Simulation summary

PBE run on vacancy-ordered double perovskite rubidium hexabromostannate(IV), neutral point defect Br_i, 36-atom host supercell (remark: doubtful: the cell's symmetry or starting geometry may have kept it from a lower structure) finished: calculated maximum gap around the Fermi energy = 1.029 eV, calculated HOMO-LUMO energy gap ΔEHL = 0.000 eV
HSE06@PBE run on MgZr2O5 (Cmcm, orthorhombic) finished: calculated minimum vertical band gap = 6.590 eV
MACE-MPA-0 (machine-learned potential) run on B2 ScCu, point defect Ta_Sc, on 1 of 16 sublattice sites finished: substitution energy E_sub = 1.20 eV
LDA run on Ge2Al2Se5 (P-3m1, trigonal), free-standing 2D crystal, 1-layer-thick film finished: calculated band gap Eg = 0.18 eV
PBE run on CoAuIn2Al2 (R-3m) finished: cell volume per atom = 20.0 Å^3/atom
PBE run on CuAl4, slab cut parallel to the (001) plane, ~12 Å slab cut parallel to {311} of the cubic parent structure, with In occupying the outermost Al sites finished: calculated band gap Eg = 0.00 eV
LDA run on PdPt (P4/nmm, tetragonal), (100)-oriented surface, 4.1 Å thick film finished: work function φ = 5.39 eV
WC run on HfZrSi2O8 (I-4m2, tetragonal), neutral point defect Li_i, 36-atom host supercell (remark: doubtful) finished: total spin moment ms of the cell = 0.110 μ_B, maximum atom-resolved spin moment = 0.295 μ_B
rev-vdW-DF2 run on Ge2TeSe (Pmc21), sheet, 2 layers (remark: doubtful: the cells may differ in a second way, such as a distortion that only some of them made, so their differences needn't come from the stated change) finished: mean nearest-neighbour (NN) spacing = 2.653 Å, vertical distance between the top and bottom atoms = 8.853 Å, average spacing between neighboring layers = 5.973 Å
HSE06@PBE run on magnesium metasilicate (Pnma, orthorhombic), (001)-oriented surface, 9.7 Å thick film finished: calculated band gap Eg = 5.19 eV; vs measured: bulk MgSiO3 (enstatite, Pbca): band gap = 8.8 eV (300 K, normal-incidence specular reflectance)
HSE06@PBE run on ordered GeS0.5Se0.5 (P21/m, monoclinic) finished: calculated minimum vertical band gap = 1.628 eV; vs measured: GeS0.5Se0.5 (alloy, Pnma): smallest direct gap = 1.38 eV (polarised absorption and photoreflectance)
rVV10 run on Hf2ZrS2Se2Te2 (C2, monoclinic) finished: cell volume per atom = 27.5 Å^3/atom